DFT-PBEsol gives orthorhombic TaW₂MoSi₈ (tantalum tungsten molybdenum silicide) (space group Cmmm) an average volume per atom of 13.6 A^3/atom. DFT (LDA) gives rhombohedral GeP (space group R3̄m) a computed bandgap energy of 0.00 eV. In experiments on GeP (C2/m), the band gap is 0.9 eV. DFT-PBEsol gives monoclinic Cu-Sn compound Cu₃Sn₄ (space group C2/m) a bulk modulus of 83 GPa. DFT-r2SCAN gives rhombohedral PdAl₄Si (palladium aluminum silicide) (space group R3̄m) a density of states within about 0.2 eV of the Fermi energy of 0.293 states/eV per atom, a Drude ħω_p (rms average over x, y and z) of 5.980 eV, an in-plane Drude plasma frequency of 6.771 eV, a ħω_p,c of 3.946 eV, a ρ0λ averaged over transport directions of 13.06 10⁻¹⁶ Ω m² and an ab-plane ρ × λ of 10.36 10⁻¹⁶ Ω m². DFT-r2SCAN predicts that orthorhombic Ti-Pt-Al compound TiPt₄Al (space group Cmmm) has an average volume per atom of 15.1 A^3/atom. r²SCAN+D4 predicts that Ba2Mg2As2O (space group P63/mmc) has a computed direct band gap of 1.781 eV. PET-OMAD-S+D3(BJ) (machine-learned potential) gives NaS (space group C2/m) an average volume per atom of 19.5 A^3/atom. In the lab, NaS (R-3m) shows a volume of 26.23 Å³/atom (diffraction). PET-OMAD-S (machine-learned potential) predicts that tetragonal LaRu₂BGe₂ (space group P4/mmm) has an arithmetic mean of the Voigt and Reuss shear moduli of 71.20 GPa, a modulus of elasticity (Hill average) of 183.5 GPa, an elastic constant C11 of 316.7 GPa, an elastic constant C12 of 101.9 GPa, an elastic constant C13 of 67.26 GPa and an elastic constant C33 of 223.4 GPa. DFT-r2SCAN predicts that Ti3ZnO (space group P63/mmc) has an average volume per atom of 13.6 A^3/atom. mTASK gives hexagonal LiTaO₂ (lithium tantalum oxide) (space group P6₃/mmc) a directionally averaged hole effective mass (harmonic mean) of 0.661 m_0. DFT-HSE06 gives orthorhombic V₂TaNbC₄ (vanadium tantalum niobium carbide) (space group Pmm2) a ΔEf of -0.59 eV per atom. DFT-HSE06 predicts that tetragonal copper nitroprusside (FeCuC₅N₆O) (-1.2% equibiaxial strain in (001)) (remark: doubtful: two programs disagree under PBEsol) has a shortest N–neighbor distance in the first coordination shell of 1.112 Å.